Computed values

orthorhombic Nb1 O8 Sc2 Ta1 (001) (Immm), 6.8 Å film by PBE → electron affinity 3.9 eV
zinc-blende boron phosphide (110) (F-43m), 20.9 Å film by HSE06@PBE → electron affinity 4.7 eV
Sn3SeTe2 (P-3m1), (10-10) surface, 15.1 Å film by HSE06@PBE → electron affinity 4.0 eV
CuZn2As2O8 (P-1), (001) surface, 12.6 Å film by r2SCAN+D3(BJ) → electron affinity 6.1 eV
orthorhombic Hg2 Te3 Zn1 (010) (Imm2), 20.0 Å film by LDA → electron affinity 4.7 eV
CdSnO3 (cadmium metastannate), (0001) thin film, about 15 Å thick (on the ordered crystal's own axes) by LDA → electron affinity 5.1 eV
As1 Ga1 In1 N1, (11-20) thin film, about 8 Å thick (on the ordered crystal's own axes), with P for the outermost As by HSE06 → electron affinity 4.4 eV
monoclinic Hf1 O6 Sr2 Zr1 (001) (P21/c), 8.8 Å film by r2SCAN+rVV10 → electron affinity 2.0 eV
A-type yttria (0001) (P-3m1), 17.3 Å film by HSE06@PBE → electron affinity 1.6 eV; vs measured: Y2O3 (Ia-3): electron affinity = 1.84 eV
trigonal As1 Cd1 Cl1 Mg1 (11-20) (P3m1), 4.4 Å film by PBEsol+D3 → electron affinity 4.0 eV
monoclinic Al4 As5 Ga1 (010) (Cm), 6.0 Å film by PBEsol → electron affinity 5.1 eV
monoclinic Bi1 Ge2 Sb1 Te5 (010) (Cm), 12.3 Å film by HSE06 (remark: doubtful: the step to a band edge, which was taken from another method's bands, may not hold here) → electron affinity 3.9 eV
orthorhombic H1 In1 O2 (100) (Pmn21), 6.5 Å film by revPBE+D3(BJ) → electron affinity 4.6 eV
Bi2Sb2TeSe5, sheet by PBE → electron affinity 5.0 eV
tetragonal BaSnF4 (barium tetrafluorostannate) (P4/nmm), free-standing 2D crystal, 2 layers by LDA → electron affinity 2.5 eV
fluorite CdF2 (Fm-3m), (110) surface, 21.0 Å film by r2SCAN+D3(BJ) → electron affinity 4.0 eV; vs measured: CdF2 (fluorite, Fm-3m): electron affinity = 4 eV (single crystal, photoemission yield)
monoclinic Cu1 Ga1 S1 Se1 (010) (Cc), 11.5 Å film by PBE → electron affinity 4.0 eV
Y2ScInN4 (I-4m2), (100) surface, 7.2 Å film by LDA → electron affinity 3.0 eV
hexagonal-diamond germanium (0001) (P63/mmc), 6.6 Å film, hydrogen-capped by vdW-DF-cx → electron affinity 4.0 eV
P (phosphorus), free-standing 2D crystal, under +0.8% of biaxial strain in its plane by HSE06 → electron affinity 3.8 eV
orthorhombic O4 Si1 Sn1 (100) (Pmn21), 7.4 Å film by PBEsol → electron affinity 5.9 eV
tetragonal Al2 As3 Ga1 (100) (I-4m2), 6.1 Å film by PBE → electron affinity 4.9 eV
α-quartz silicon dioxide (0001), 9.1 Å film by HSE06@PBE → electron affinity 4.1 eV; vs measured: SiO2 (phase not stated): electron affinity = 0.9 eV
trigonal Cd1 Mg1 S1 Se1 (11-20) (P3m1), 6.2 Å film by PBEsol → electron affinity 3.7 eV
CdInAlO4 (R3m), (11-20) surface, 5.0 Å film by PBE+D3 → electron affinity 4.7 eV
trigonal Pd1 Se1 Te1 (11-20) (P3m1), 3.9 Å film by r2SCAN → electron affinity 4.1 eV
monoclinic S3 Se1 W2 (Cm), free-standing 2D crystal, 1 layer by PBE → electron affinity 3.6 eV
Br2 I2 Pb1 Sn1, free-standing 2D crystal by rSCAN → electron affinity 4.1 eV
wurtzite ZnO (P63mc), (10-10) surface, 8.5 Å film by vdW-DF-cx → electron affinity 4.9 eV; vs measured: electron affinity = 4.6 eV ((10-10) face)
3R-molybdenum disulphide (R3m), free-standing 2D crystal, 1 layer by rev-vdW-DF2 → electron affinity 4.3 eV; vs measured: MoS2 (P63/mmc): electron affinity = 4 eV
monoclinic Mg5 O6 Zn1 (100) (C2/m), 6.4 Å film by PBEsol → electron affinity 2.3 eV
hexagonal Ba2 C1 Li2 S1 (11-20) (P-6m2), 8.3 Å film by PBEsol → electron affinity 2.1 eV